Calculated properties

Compound & Symmetry & Case & measured & Method & Remark & Result \\
\hline
BiTh₂N₂ & I4/mmm & - & density = 10.3 g/cm³ ((Na0.25Bi0.75)2O2Cl type, X-ray density) & HSE06 & - & theoretical density 10.01 g cm⁻³ \\
NbS₂Cl₂ & C2/m & - & - & HSE06 & - & calculated smallest valence-to-conduction band separation at the same k-point 2.40 eV \\
La₂ThC₂ & P-3m1 & - & - & r2SCAN+rVV10 & - & theoretical density 7.22 g cm⁻³; energy relative to competing phases -18 meV atom⁻¹; crystal binding energy relative to isolated atoms 6.37 eV/atom; DOS at EF 0.55 per eV per atom \\
RbBiF4 & P4/mmm & - & RbBiF4 (Fm-3m): density = 6.3 g/cm³ & r²SCAN & - & theoretical density 5.86 g cm⁻³; energy relative to competing phases 30 meV atom⁻¹; crystal binding energy relative to isolated atoms 3.84 eV/atom \\
2H-AlGaN₂ voltage-blocking layer 20 µm thick with 1.8e16 cm-3 doping & - & - & - & PBE bands corrected to HSE06 with PBE electron-phonon scattering, in energy-diffusion and device equations & - & VBR 2010 V; critical electric field strength Ecr 3.87 MV/cm \\
ZrReSi & P-62m & (11-21) slab & - & PET-MAD (on structures that it relaxed, not DFT) & - & N₂ dissociation barrier starting from the gas-phase molecule, with energies and relaxed structures from a machine-learned interatomic potential 0.00 eV; activation energy for N₂* dissociation (ML potential energies and geometries) 0.84 eV \\
GaI & Cmcm & - & - & HSE06+D3 & - & calculated band gap Eg 1.74 eV \\
+0.6%-strained InP with germanium doping of 1×10¹³ cm⁻³ & - & - & - & VASP (r2SCAN) & - & BE 95.2 meV; r_rms 1.35 nm \\
CaSc₂Se₄ & Fd-3m & - & - & r²SCAN & - & theoretical density 3.86 g cm⁻³; energy relative to competing phases 89 meV atom⁻¹; crystal binding energy relative to isolated atoms 4.88 eV/atom \\
Zn₃S₂Cl₂ & Cm & - & - & HSE06 & - & calculated band gap Eg 3.62 eV \\
TaOF3 & Cmcm & (100) surface & - & r2SCAN+rVV10 & - & ionization potential 10.26 eV \\
orthorhombic SrSnO₃ & Pnma & - & band gap = 3.9 eV (powder, 295 K, UV-Vis-NIR reflectance) & HSE06 & - & calculated band gap Eg 3.54 eV \\
LiBa₂ScSi₂ & P-4m2 & - & - & r2SCAN+rVV10 & - & average volume per atom 27.8 Å³ per atom \\
La₂GeI₂ & R-3m & - & - & r2SCAN+rVV10 & - & theoretical density 5.35 g cm⁻³; energy relative to competing phases -16 meV atom⁻¹; crystal binding energy relative to isolated atoms 4.58 eV/atom \\
BAs with 10^19.73 beryllium dopant atoms per cubic centimetre, synthesized at 800 °C with the anion share set to 1 & - & - & - & our DFT code (r2SCAN) & in holes, at the solubility limit & log10 of the doping limit in cm⁻³ 19.29 \\
Ge:Ga ([Ga] = 10^19.8 cm⁻³) grown at 900 °C & - & - & - & HSE (25% exact exchange in Si, 33% in Ge) defect energies in mass action & - & decimal logarithm of the hole number density per cubic centimetre 19.80; common logarithm of the solubility per cubic centimeter 20.72; dopant chemical potential relative to saturation -0.619 eV \\
TlPb₂Cl₂F₅ & C2/m & (110) slab & - & r2SCAN+rVV10 & - & surface energy 0.06 J/m² \\
Ca₆IrPt₂ & P-62m & - & - & r²SCAN & - & theoretical density 6.02 g cm⁻³; energy relative to competing phases 19 meV atom⁻¹; crystal binding energy relative to isolated atoms 4.10 eV/atom; DOS at EF 0.33 per eV per atom \\
Pd4PtSbP & P4/mmm & - & - & r²SCAN & - & magnetization M 0.00 Bohr magnetons per atom \\
SiO2: α-quartz with 1 B and 2 N added, and 1 O and 1 Si removed, structure ef3619 & - & - & - & our DFT code (PBEsol) & - & net change in energy since the start 0.31 eV \\
L21 YPd₂Sn & - & - & - & r2SCAN+rVV10 & - & theoretical density 9.20 g cm⁻³; energy relative to competing phases 20 meV atom⁻¹; crystal binding energy relative to isolated atoms 5.08 eV/atom; DOS at EF 0.45 per eV per atom \\
ordered Mg₀.₅Hg₀.₅O & R-3m & - & - & HSE06 & - & calculated smallest valence-to-conduction band separation at the same k-point 3.65 eV \\
BaCaYAlPo5 & Cmc21 & interstitial H & - & r2SCAN, against HSE06's band edges & - & donor ionization energy ΔED from the conduction band edge 0.79 eV; acceptor CTL w.r.t. VBM 0.63 eV; deepest defect level measured from the nearest band edge 0.63 eV; defect formation energy of the +1 hydrogen interstitial at the valence band edge with respect to gaseous H₂ 0.95 eV \\
CdSO₄ & I-42m & - & - & r2SCAN+U, scaled to measurement & - & r²SCAN+U emission energy Eem of Mn²⁺ 2.40 eV \\